First-principles data

Task: estimate the PET-MAD-S 1.6 (machine-learned potential) result for Si5CGe4 (space group I-4).
Answer: shear modulus (Hill average) 65.38 GPa, Young's modulus (Hill average) 159.9 GPa, elastic constant C11 170.4 GPa, elastic constant C12 52.84 GPa, elastic constant C13 64.27 GPa and elastic constant C33 161.9 GPa

Q: What does DFT (r2SCAN) give for neutral antisite Co on the Ag sublattice (next to 6 Ag, 3 Co and 3 Cu) in Co2Ag2Cu (space group R3m) (35-atom cell, chemical potentials of the pure elements)?
A: The formation energy is 0.18 eV.

Q: What does PET-OMat-S (machine-learned potential) give for MgPt2In (space group I4/mmm)?
A: The volume is 16.9 Å³ per atom.

Task: estimate the r2SCAN+D3(BJ)-ATM result for ordered Ga0.4Al0.6N (space group C2/m).
Answer: volume 8.6 Å³ per atom

Task: estimate the hybrid DFT (HSE06) result for Sr2LaFe3O9 (space group P-3m1).
Answer: largest spin moment on one atom 3.817 μB
In the lab, Sr2LaFe3O9 (P-3c1) shows an ordered moment of 2.53 μB (for Fe, 5 K, neutron powder diffraction).

Q: What does DFT (PBEsol) give for Ni substituting for Al (next to 8 Al and 4 Mn) in Mn5Al8 (space group R3m) (1 in 16) (remark: doubtful)?
A: The substitution energy is -0.49 eV.

Q: What does DFT (PBEsol) give for SrZn2Sn2 (space group P21/m)?
A: The volume is 23.6 Å³ per atom.

Task: estimate the hybrid DFT (HSE06) result for the (10-10) facet of Zr6VGa2 (space group P-62m) (film thickness 19.6 Å).
Answer: density of states within about 0.2 eV of the Fermi level 0.716 states/eV per atom